Calculated properties

monoclinic ThCu2BaTe4 (C2/m); DFT-PBEsol; calculated least direct gap 0.54 eV
monoclinic Mn2Cl5 (C2/c); r²SCAN+U+rVV10; volume 22 Å³ per atom
M'-ytterbium tantalate; DFT (r2SCAN); energy given off on taking up solid Si 1.52 eV per Si atom; mass that the first step takes up as Si 2.0 %
tetragonal FeMnF4 (I41md); r²SCAN+U; volume 13 Å³ per atom
Tl3WO3F3 (Pc); r²SCAN+rVV10; bulk modulus 42 GPa
LiCrSnO4 (Imma); hybrid DFT (HSE06); calculated band gap 4.0 eV
KLaO2 (P63/mmc); r²SCAN+rVV10; net moment 0.0 μB per atom
cubic AlBe4Fe (F-43m), double counting: fixed, kelvin: 600; PBEsol+DMFT at 600 K with a fixed double counting; magnetic ions' share of the states at the poorer edge of the gap by DMFT, taken as 0 if there is no gap or a wide band sets it 0.0 %
monoclinic IrSbP (Pc); hybrid DFT (HSE06); calculated band gap 1.1 eV
tetragonal sodium tetratungstate (I4/mmm); r²SCAN+U; density 6.93 g/cm³; energy above competing phases 56 meV/atom
double perovskite MoNiBa2O6; r²SCAN+U; density 6.64 g/cm³; energy above competing phases -23 meV/atom
tetragonal MnTcAs (P4/nmm); DFT (r2SCAN); calculated band gap 0.0 eV
rhombohedral Cr3MnNa3O8 (R-3m); r²SCAN+U; spin polarisation of a current along its best direction 0.0 %; largest altermagnetic splitting 0.00 eV; mean altermagnetic splitting 0.000 eV
rhombohedral TlCN (R3m); DFT (r2SCAN); volume 20 Å³ per atom
laffittite (HgAgAsS3); r²SCAN+rVV10; energy of formation -0.2 eV per atom
orthorhombic AcYS3 (Pnma); DFT (r2SCAN); volume 25 Å³ per atom
monoclinic NbMg2N3 (C2/c); hybrid DFT (HSE06); calculated band gap 1.3 eV
monoclinic Mo3S4 (Cm); DFT (r2SCAN); volume 18 Å³ per atom [experimental value: Mo3S4 (R-3): volume 18.99 Å³/atom (diffraction)]
ZnCo(OH)4 (Cm); r²SCAN+rVV10; largest atomic moment 2.52 μB; magnetisation 0.00 T; lead of parallel spins over the best other order -17 meV per magnetic atom
tetragonal SnRuSrF (P4/nmm); DFT (r2SCAN); volume 21 Å³ per atom
tetragonal BaXeF8 (I-4); DFT (r2SCAN); energy of formation -1.7 eV per atom
monoclinic antimony phosphate (P21/m); r²SCAN+rVV10; calculated least direct gap 5.00 eV
orthorhombic Mn2NaO4 (Pmmn); r²SCAN+U; volume 12 Å³ per atom
hexagonal Mo3K7S9 (P-6); a learned potential, on a structure that the potential relaxed and DFT didn't; volume by a learned potential, on a structure that it relaxed and DFT didn't 25.42 Å³ per atom; formation energy by a learned potential, on a structure that it relaxed and DFT didn't -1.042 eV per atom; energy above rivals by a learned potential, on a structure that it relaxed and DFT didn't 76 meV per atom